According to PBEsol+SOC, USbTe (#129) has a near-Fermi-level density of states (DOS, window half-width ≈ 0.4 eV) of 1.823 states/eV per atom, a maximum spin magnetic moment on a single atom of 1.968 μ_B and a maximum on-site orbital magnetic moment (absolute value) of 2.946 μ_B. As measured, it has an ordered moment of 1.93 μB (tetragonal P4/nmm, single crystal, for U, magnetization).
At the DFT-r2SCAN level, Lu4B3C4 (P2/m) shows a near-Fermi-level density of states (DOS, window half-width ≈ 0.4 eV) of 0.195 states/eV per atom.
According to DFT-r2SCAN, a neutral Ca self-interstitial (Ca_i) in CaMgCu (#57) (periodic cell with 24 atoms) has a near-Fermi-level density of states (DOS, window half-width ≈ 0.4 eV) of 0.498 states/eV per atom.
At the TM level, the neutral C interstitial (C_i) in CrPt6In (#123) (periodic cell with 32 atoms) shows a near-Fermi-level density of states (DOS, window half-width ≈ 0.4 eV) of 0.796 states/eV per atom, an electron spin polarization in an energy window around EF of 40.06 % and a maximum spin magnetic moment on a single atom of 2.630 μ_B.
According to rev-vdW-DF2, Ni5InTe (P4/mmm) has a near-Fermi-level density of states (DOS, window half-width ≈ 0.4 eV) of 0.619 states/eV per atom.
According to DFT-PBEsol, a neutral C vacancy (site 2 of 2) in Y8C4Bi (C2/m) (26-atom cell) has a near-Fermi-level density of states (DOS, window half-width ≈ 0.4 eV) of 0.836 states/eV per atom.
At the DFT-r2SCAN level, Ti3In2Se6 (C2/m) shows a near-Fermi-level density of states (DOS, window half-width ≈ 0.4 eV) of 0.633 states/eV per atom.
According to DFT-HSE06, Y substituting for La in LaAg2Al3 (P6/mmm) (1 in 9) has a near-Fermi-level density of states (DOS, window half-width ≈ 0.4 eV) of 0.226 states/eV per atom.
According to DFT-HSE06, Ag-site Li (LiAg) (site 3 of 3) in AuAg5In2 (#55) (on 1 of 20 sublattice sites) has a near-Fermi-level density of states (DOS, window half-width ≈ 0.4 eV) of 0.248 states/eV per atom.
At the SG4 level, vanadium-site Nb (Nb_V) in Ti3VC2N2 (#123) (on 1 of 4 sublattice sites) shows a near-Fermi-level density of states (DOS, window half-width ≈ 0.4 eV) of 0.414 states/eV per atom.
At the rev-vdW-DF2 level, CaCuO2 (#65) shows a near-Fermi-level density of states (DOS, window half-width ≈ 0.4 eV) of 0.189 states/eV per atom.
According to DFT-r2SCAN, Mo10Si5P (#5) has a near-Fermi-level density of states (DOS, window half-width ≈ 0.4 eV) of 0.677 states/eV per atom.